Computed values

Crystal, Space group, System, expt., Theory, Result
Ag3La4Pd, "Pmm2, no. 25", -1.5% biaxial strain in the (001) plane, -, TASK, DOS near EF (about ±0.2 eV) 0.736 states/eV per atom
BiGa3Te2, "I4/mmm, no. 139", -, -, vdW-DF3-opt1, E_form -0.13 eV atom⁻¹
Co4RuZr, "F-43m, no. 216", -1% biaxial strain in the (001) plane, -, BEEF-vdW, net magnetization 1.07 Bohr magnetons per atom
FePd3Ni2, Cmmm, -, -, DFT-PBEsol, "speed of sound (longitudinal, polycrystalline) 5.518 km/s; transverse wave speed cT in a polycrystalline solid 2.880 km/s; Debye temperature ΘD from the average sound velocity 409.8 K"
C3La2W2, "C2/m, no. 12", -, -, DFT (r2SCAN), volume per atom 17.5 Å3/atom
AgAu2CuIn4Te8, "Amm2, no. 38", -, -, DFT (r2SCAN), volume per atom 32.7 Å3/atom
H-type La2O7Si2, -, +0.75% uniaxial strain along [010], -, DD-RSH-CAM, theoretical smallest valence-to-conduction band gap at the same k-point 8.585 eV
PbSSeZn, "R-3m, no. 166", -, -, PET-MAD-S 1.6 (machine-learned potential), E_form -0.59 eV atom⁻¹
Ca3O6W, "P21/c, no. 14", +1.2% uniaxial strain along [100], unstrained Ca3O6W (P21/c): volume = 12.91 Å³/atom (diffraction), CHGNet 0.3.0 (machine-learned potential), volume per atom 13.4 Å3/atom
Al6AsBi2Ti15, "Fmmm, no. 69", -, -, DFT-PBEsol, "DOS near EF (about ±0.4 eV) 0.908 states/eV per atom; Hill-averaged shear modulus GH 66.38 GPa; Young's modulus (Voigt–Reuss–Hill average) 168.7 GPa; Hill-averaged Poisson ratio 0.270; speed of sound (longitudinal, polycrystalline) 6.048 km/s; transverse wave speed cT in a polycrystalline solid 3.393 km/s"
C14H14N4O6, P-1, -1.5% uniaxial strain along [100], -, HSE06+D3(BJ), theoretical VBM–CBM gap 3.45 eV
ordered Hf2Te0.5S0.5, "P-6m2, no. 187", P-6m2 order with 50% unlike pairs, -, hybrid DFT (HSE06), DOS near EF (about ±0.4 eV) 0.334 states/eV per atom
ordered Sr2.5Ca0.5Mg2, "P4/mmm, no. 123", -, -, OFR2, theoretical VBM–CBM gap 0.00 eV
HfIn2Nb3, "P1, no. 1", -3% biaxial strain in the (001) plane, -, DFT (r2SCAN), DOS near EF (about ±0.4 eV) 0.692 states/eV per atom; E_strain 26.01 meV atom⁻¹; average of the two in-plane principal stresses (tension taken as positive) -7.461 GPa
C2N2S, "Pbca, no. 61", +3% biaxial strain in the (100) plane, unstrained C2N2S (Pbca): volume = 18.88 Å³/atom (diffraction), PET-OMat-S+D3(BJ) (machine-learned potential), volume per atom 17.7 Å3/atom
Pt3Cu3Ga2, Pmmm, -, -, optB86b-vdW, DOS near EF (about ±0.2 eV) 0.257 states/eV per atom
MnTi3O8, R-3m, -, -, hybrid DFT (HSE06), max. atomic spin moment ms 3.000 μ_B; median optical transition energy E_med 7.332 eV
Ir7Ni, "I4/mmm, no. 139", -, -, LAK, DOS near EF (about ±0.2 eV) 1.128 states/eV per atom
BiMg2N4Sb, "Pmn21, no. 31", -, -, hybrid DFT (HSE06), theoretical VBM–CBM gap 1.54 eV
ordered AlP0.8Sb0.2, "R3m, no. 160", -0.75% uniaxial strain along [0001], -, HSE03, theoretical VBM–CBM gap 0.43 eV
CuLa3N3, "P4/mmm, no. 123", -, -, vdW-DF-C09, E_form -1.45 eV atom⁻¹
C4H20B4Cl2N2O6, "P-1, no. 2", -, -, r2SCAN+D3(BJ), volume per atom 9.3 Å3/atom
Ni6Al5Ge, Cmmm, -, -, DFT (r2SCAN), theoretical density 6.573 g/cm^3; mean nearest-neighbour distance 2.468 Å; cell length a 4.049 Å; b lattice parameter 12.15 Å; unit cell dimension c 5.749 Å; average distance from the Ge site to its 8 nearest neighbors 2.464 Å
ordered Mg0.25Cd0.25Zn0.5Te, "I-4m2, no. 119", -, -, DFT-PBEsol, DOS near EF (about ±0.2 eV) 0.459 states/eV per atom